{"formula": "ordered Ta1.5Nb0.5SnSe6", "sg": "#1", "xc": "PBEsol", "E_form [eV/atom]": -0.52}
{"formula": "BaLuTe2F", "sg": "#123", "xc": "PET-MAD-S 1.6 (machine-learned potential)", "single-crystal elastic constant C44 [GPa]": 21.37, "Voigt-Reuss-Hill Poisson ratio ν_VRH": 0.242, "polycrystalline longitudinal elastic wave velocity v_l [km s⁻¹]": 3.825, "polycrystalline transverse sound velocity [km s⁻¹]": 2.233, "θ_D from elastic constants [K]": 236.0}
{"formula": "Pb7STe6", "sg": "#166", "case": "at 2 gigapascals", "xc": "r2SCAN", "atomic volume [Å^3/atom]": 32.2}
{"formula": "Nb3V", "sg": "#63", "case": "uniaxial [001] strain of -2%", "xc": "r2SCAN", "unit-cell parameter a [Å]": 9.072, "unit-cell edge length b [Å]": 9.292, "cell parameter along the c axis [Å]": 3.184, "mass per unit volume [g/cm3]": 8.158, "mean nearest-neighbor separation [Å]": 2.746, "minimum distance from V to its nearest neighbors [Å]": 2.719}
{"formula": "CaNi2As2", "sg": "#129", "case": "(001)-plane biaxial strain: -3%", "xc": "TM", "remark": "doubtful: the k-mesh, or the interpolation on it, may be too coarse", "DOS within ~0.2 eV of E_F [states/eV per atom]": 0.586}
{"formula": "CuAlS2", "sg": "Pmn21", "xc": "PBEsol", "atomic volume [Å^3/atom]": 18.2, "measured": "CuAlS2 (I-42d): volume 18.38 Å³/atom (diffraction)"}
{"formula": "Cu6AuSn", "sg": "P-6m2", "xc": "HISS", "atomic volume [Å^3/atom]": 13.8}
{"formula": "Ta3V4", "sg": "#139", "xc": "MACE-MPA-0 (machine-learned potential)", "K_0 [GPa]": 174}
{"formula": "C11H17NSe3", "sg": "#1", "xc": "evGW@r²SCAN", "calculated minimum direct band gap [eV]": 5.887}
{"formula": "Ru2CuAl6", "sg": "#15", "case": "-1.5% strain along the [010] axis, no transverse cell relaxation", "xc": "PBEsol", "DOS within ~0.4 eV of E_F [states/eV per atom]": 0.466, "strain energy [meV atom⁻¹]": 1.846, "uniaxial stress (+ tensile, − compressive) [GPa]": -2.358}
{"formula": "HfTiGe", "sg": "#129", "case": "+3% (110) biaxial strain, out-of-plane dimension fixed", "xc": "r2SCAN", "mean nearest-neighbor separation [Å]": 2.741, "minimum distance from Hf to its nearest neighbors [Å]": 2.781, "maximum distance from Hf to its first-shell neighbors [Å]": 2.872}
{"formula": "TiNb3Co7Cu", "sg": "R3m", "case": "-4.5% uniaxial strain along [11-20]", "xc": "r2SCAN", "average transverse strain [%]": 1.415}